Computed values

## trigonal ordered Si$_{0.5}$Ge$_{0.5}$ [No. 156], ε$_{biax}$ = +1.5% in the (0001) plane
HSE06 hybrid DFT results
computed E$_g$^dir: 1.055 eV
strain energy: 6.181 meV per atom
mean in-plane stress (negative in compression): 3.007 GPa

## cubic LiAg$_3$HfSe$_4$ [No. 215]
DD-r²SCANH results
computed E$_g$^dir: 3.064 eV

## orthorhombic BeZnSeTe [No. 25], under uniaxial strain of +1.5% in the [001] direction
PBEsol+U+SOC results
computed E$_g$^dir: 1.307 eV

## rhombohedral AgAlSe$_2$ [No. 166]
DFT (PBEsol) results
computed E$_g$^dir: 1.327 eV
expt.: AgAlSe2 (I-42d): band gap 2.7 eV (powder, diffuse reflectance)

## orthorhombic CuC$_2$N$_3$ [No. 63], ε$_{biax}$ = +1% in the (010) plane
DFT-LDA results
remark: doubtful: it relaxed to a cell whose proportions differ from the given one's by over 8%
computed E$_g$^dir: 1.968 eV

## CaZnOSe [P63mc]
r2SCAN meta-GGA results
computed E$_g$^dir: 2.731 eV

## orthorhombic NaC [No. 71]
BEEF-vdW results
computed E$_g$^dir: 3.679 eV

## h-BN [No. 194], shear strain of +2.4% between the [11$\bar{2}$0] and [0001] directions
HSE12s results
computed E$_g$^dir: 6.154 eV
expt.: BN (hexagonal (h-BN), P63/mmc): smallest direct gap 6.45 eV (film, doped, 300 K, photocurrent excitation spectroscopy)

## monoclinic ordered Sn$_{0.25}$Si$_{0.75}$O$_2$ [No. 12]
DFT (PBEsol) results
computed E$_g$^dir: 3.354 eV

## tetragonal SrAl$_2$S$_4$ [No. 97]
DD-r²SCANH results
computed E$_g$^dir: 5.767 eV

## rhombohedral ordered AlAs$_{0.4}$P$_{0.6}$ [No. 160], ε$_{biax}$ = -0.75% in the (0001) plane
r²SCAN+D4 results
computed E$_g$^dir: 2.618 eV

## orthorhombic KCN [No. 62]
r2SCAN meta-GGA results
remark: doubtful: two programs disagree under PBEsol
computed E$_g$^dir: 6.150 eV

## triclinic NbS$_2$F$_2$ [No. 2], pressure: 4 GPa
rVV10 results
computed E$_g$^dir: 1.496 eV

## orthorhombic Al$_3$PSb$_2$ [No. 44], ε$_{biax}$ = +3% in the (001) plane
DFT (PBEsol) results
computed E$_g$^dir: 0.890 eV

## Rb2ThAu2Te4 [C2/m]
HSE06 hybrid DFT results
computed E$_g$^dir: 1.441 eV

## YMoN3 [Cmcm]
HSE06 hybrid DFT results
computed E$_g$^dir: 1.811 eV